Formula & Symmetry & Theory & Remark & Theoretical energy gap [eV] & lab value \\
\hline
Cu$_{2}$Se$_{3}$Zr & C2/m & DFT-HSE06 & - & 1.06 & - \\
PdTe$_{4}$ & Pmna & r2SCAN+rVV10 & - & 0.00 & - \\
In$_{2}$Te$_{6}$Zn$_{3}$ & R3 & r2SCAN+rVV10 & - & 1.21 & - \\
ThHOCl & R-3m & HSE06+D3 & - & 5.19 & - \\
NaMg31Ge16 & I-43m & B3LYP & - & 0.00 & - \\
Y27GeN26 & Fm-3m & DFT-HSE06 & - & 0.00 & - \\
Ba$_{4}$Hf$_{3}$O$_{10}$ & I4/mmm & an optimally tuned hybrid with spin-orbit coupling & - & 5.87 & - \\
Sr3CaO4 & Pm-3m & DFT-HSE06 & - & 4.86 & - \\
GaO$_{6}$Sr$_{2}$Ta & I4/m & evGW0 & - & 6.63 & - \\
TbNiAs & P-6m2 & DFT-r2SCAN & 4f levels left out & 0.00 & - \\
GaPtZr & Pnma & DFT-r2SCAN & - & 0.00 & - \\
In$_{2}$Mg$_{3}$Se$_{6}$ & R3 & r2SCAN+rVV10 & - & 1.50 & - \\
Er4Sb3 & I-43d & DFT-HSE06 & 4f levels left out & 0.00 & - \\
B$_{5}$Lu$_{3}$O$_{12}$ & Pmna & DFT-HSE06 & - & 7.17 & - \\
ordered Bi$_{2}$Sn$_{0.25}$Si$_{1.75}$O$_{7}$ & Cm & r2SCANh & - & 3.18 & - \\
Pd4PbSb3 & P-6m2 & DFT-r2SCAN & - & 0.00 & - \\
iseite (Mn$_{2}$Mo$_{3}$O$_{8}$) & - & r2SCAN+U & - & 1.98 & - \\
C$_{32}$Ni$_{7}$O$_{32}$Pb & P1 & DFT-HSE06 & - & 1.37 & - \\
Gd$_{7}$LaMo$_{12}$O$_{48}$ & Cm & DFT-HSE06 & - & 5.08 & - \\
ordered AgInSe$_{1.5}$S$_{0.5}$ & C2 & DFT-r2SCAN & - & 0.53 & - \\
ordered CdSn$_{0.5}$Ge$_{0.5}$P$_{2}$ & I-4 & G0W0 with spin-orbit coupling & - & 1.36 & - \\
AlMoO$_{3}$ & P2$_{1}$/m & r2SCAN+U+rVV10 & - & 3.44 & - \\
CuNbO$_{3}$ & C2/m & DFT-r2SCAN & - & 1.23 & band gap = 2.0 eV \\
GaHfIr & Pnma & DFT-r2SCAN & - & 0.00 & - \\
BaBiCaNdO$_{6}$ & P-1 & DFT-HSE06 & 4f levels left out & 3.48 & - \\
Cu$_{3}$O$_{4}$P & P-3m1 & r2SCANh & - & 1.71 & - \\
NaS$_{2}$Sc & R-3m & DFT-HSE06 & - & 2.73 & - \\
In$_{3}$O$_{6}$Sc & Ia-3 & DD-RSH-CAM with spin-orbit coupling & - & 4.60 & - \\
K$_{2}$Te$_{3}$Zr & P2$_{1}$/c & DFT-HSE06 & - & 0.73 & - \\
Ag$_{7}$KNb$_{4}$O$_{24}$Ta$_{4}$ & I4mm & DFT-HSE06 & - & 2.88 & - \\
F$_{6}$Li$_{2}$Tc & P4$_{2}$/mnm & DFT-HSE06 & - & 4.36 & - \\
BeZnGe2As4 & I-42m & DFT-HSE06 & - & 0.46 & - \\